Calculated properties

optPBE-vdW predicts that the InNiBi(110) surface (F-43m) (6.7 Å thick) has a density of states N(E) averaged over approximately EF ± 0.2 eV of 0.678 states/eV per atom.
DFT-HSE06 predicts that substitutional bismuth on the selenium site (Bi_Se) in CdHgC4N4Se4 (P1) (substitution level 1/8) has a calculated max. energy gap near EF of 1.764 eV, a calculated gap between the highest occupied and lowest unoccupied levels of 1.764 eV, a net spin magnetic moment per cell of 1 Bohr magnetons and a largest atomic spin magnetic moment of 0.437 Bohr magnetons.
DFT-r2SCAN gives the Ti5In(10-10) surface (P-62m) (4.4 Å thick) a density of states N(E) averaged over approximately EF ± 0.2 eV of 2.373 states/eV per atom.
r2SCAN+D3(BJ) predicts that Zr substituting for Ti in a sheet of TiCl2 (1 in 12) has an E_vac − E_VBM of 4.35 eV.
DFT-r2SCAN predicts that Ba2ZnUO6 (Fm-3m) has a cell length a of 8.398 Å. Measurements on it find a = 8.397 Å (experimental value quoted from Galasso).
DFT-PBEsol gives copper at a substitutional site (Cu_Ru) in fcc Ru (substitution level 1/27) a substitution energy of 0.47 eV.
DFT-HSE06 predicts that the (100) surface of Rb2NiBr5 (I4mm) (7.4 Å film) has a calculated Eg of 1.25 eV.
PBE0 predicts that substitutional manganese on the silver site (Mn_Ag) (site 2 of 4) in Ag4HgGe2S7 (Cc) (substitution level 1/8) has a calculated gap between the highest occupied and lowest unoccupied levels of 1.010 eV, a net spin magnetic moment per cell of 4 Bohr magnetons and a largest atomic spin magnetic moment of 4.399 Bohr magnetons.
HSE03 predicts that a (110) film of Pd2AuZn (about 9 Å thick) has a work function of 4.89 eV.
DFT-PBEsol gives the La2Sb(110) surface (Pnma) (8.1 Å thick) a surface energy of 0.89 J m-2.
DFT (LDA) gives the NaLiZnTe2(11-20) surface (P3m1) (11.0 Å thick) (remark: doubtful: it includes the strain energy of another functional's geometry) a surface energy of 0.35 J m-2.
DFT-r2SCAN gives V2Se3 (P-1) (remark: not the ground state) a cell volume per atom of 20.1 Å³/atom.